Simulation summary

crystal & space group & case & expt. & theory & remark & result \\
\hline
NbSiC2 & P3m1 & +2% uniaxial strain along [11-20] & - & DFT (PBE) & - & D(E) averaged from about 0.4 eV below to about 0.4 eV above E$_{F}$ 0.239 states/eV per atom \\
Cl$_{2}$Li$_{5}$PS$_{4}$ & Amm2, orthorhombic & ε_[010] = -1.5%, uniaxial & - & DFT-LDA & - & volume 17 Å³ per atom \\
H$_{6}$Na$_{3}$O$_{7}$P & R3, rhombohedral & - & - & DFT (PBE) & - & computed minimum vertical band gap 4.729 eV \\
Br$_{2}$Cl$_{3}$Na$_{5}$ & Immm, orthorhombic & - & - & DFT (PBEsol) & - & crystallographic density D$_{x}$ 2.689 g/cm3; mean nearest-neighbor separation 2.820 Å; unit-cell parameter a 4.041 Å; cell length b 5.743 Å; c lattice constant 20.28 Å; average distance from the Na site to its 6 nearest neighbors 2.866 Å \\
cubic BaO$_{3}$Zr & Pm$\bar{3}$m, cubic & - & volume 14.73 Å³/atom (diffraction) & DFT (r2SCAN) & - & volume 15 Å³ per atom \\
ScInAl2N4 & Aem2 & - & - & TPSS & - & electron band mass 0.28 m₀ \\
GaInSe$_{3}$ & C2/m, monoclinic & - & - & WC & doubtful: it includes the strain energy of another functional's geometry & formation enthalpy -0.4 eV atom⁻¹ \\
LuNaSSe & I41md & - & - & DFT (PBE) & without LO-TO splitting & highest phonon wavenumber at q = 0 (without LO–TO splitting) 252 1/cm \\
MgO$_{4}$Zn$_{3}$ & P3m1, trigonal & - & - & DFT (r2SCAN) & - & electron band mass 0.24 m₀ \\
aphthitalite (K$_{3}$NaO$_{8}$S$_{2}$) & - & (10$\bar{1}$0)-plane biaxial strain: +2.4% & - & PBE0@PBE & - & computed energy band gap 8.0 eV \\
O$_{4}$PtRu & Cmmm, orthorhombic & ε_[010] = +1.5%, uniaxial & - & DFT (PBE) & - & D(E) averaged from about 0.2 eV below to about 0.2 eV above E$_{F}$ 0.611 states/eV per atom \\
AgW & Cmmm, orthorhombic & - & - & DFT (r2SCAN) & - & volume 17 Å³ per atom \\
Cu$_{5}$Ni & P4/mmm, tetragonal & ε_[100] = +0.5%, uniaxial & - & MEAM (force field) & - & volume 12 Å³ per atom \\
AsCd$_{2}$I & - & free-standing 2D crystal & - & DFT (PBE) & doubtful & ionisation energy 4.4 eV \\
Cd$_{3}$SeTe$_{2}$ & P3m1, trigonal & uniaxial ε_[0001] = +2%, ε$_{⊥}$ = 0 & - & PET-MAD-S 1.6 (machine-learned potential) & - & strain energy E$_{s}$ 2.673 meV atom⁻¹; applied uniaxial stress (σ > 0 for tension) 1.309 GPa \\
hcp Mg & P63/mmc & - & volume 23.79 Å³/atom (diffraction) & PET-MAD-S 1.6 (machine-learned potential) & - & volume 23 Å³ per atom \\
As$_{4}$Ga$_{5}$P$_{2}$Sb & R3, rhombohedral & - & - & DFT (PBEsol) & - & crystallographic density D$_{x}$ 4.996 g/cm3; mean nearest-neighbor separation 2.411 Å; unit-cell parameter a 7.111 Å; c lattice constant 18.95 Å; average distance from the Sb site to its 4 nearest neighbors 2.725 Å \\
AlGaN$_{2}$ & P3m1, trigonal & - & - & GW (G0W0@PBE) & - & computed minimum vertical band gap 4.138 eV \\
zinc-blende InP & F-43m & -2.25% uniaxial strain along [110] & - & rVV10 & - & strain energy E$_{s}$ 3.602 meV atom⁻¹; applied uniaxial stress (σ > 0 for tension) -1.924 GPa \\
zinc-blende CdS & F$\bar{4}$3m, cubic & - & CdS (P63mc): longitudinal speed of sound 4.47 km/s; CdS (hexagonal, P63mc): Poisson's ratio 0.38 (polycrystal, 293 K); CdS (hexagonal, point group 6mm, P63mc): transverse speed of sound 1800 m/s (single crystal, shear mode); CdS (wurtzite, P63mc): Debye temperature 219 K (0 K) & DFT-LDA & - & Poisson's ratio (Voigt–Reuss–Hill average) 0.390; v$_{L}$ (polycrystal) 4.514 km s⁻¹; transverse sound velocity v$_{t}$ of the polycrystalline aggregate 1.917 km s⁻¹; Θ$_{D}$ (elastic) 224.8 K \\
Ag$_{2}$Ge$_{2}$O$_{3}$ & R$\bar{3}$m, rhombohedral & under 4.5 GPa pressure & - & DFT (PBEsol) & without LO-TO splitting & highest phonon wavenumber at q = 0 (without LO–TO splitting) 682 1/cm \\
AuIn$_{2}$Pd$_{2}$ & P3m1, trigonal & - & - & DFT (PBEsol) & - & computed energy band gap 0.0 eV \\
Co$_{2}$Fe$_{3}$Pt & P$\bar{3}$m1, trigonal & - & - & rSCAN & - & volume 12 Å³ per atom \\
CaO$_{6}$PbTi$_{2}$ & Pmm2, orthorhombic & - & - & DFT (r2SCAN) & doubtful & electron band mass 0.90 m₀ \\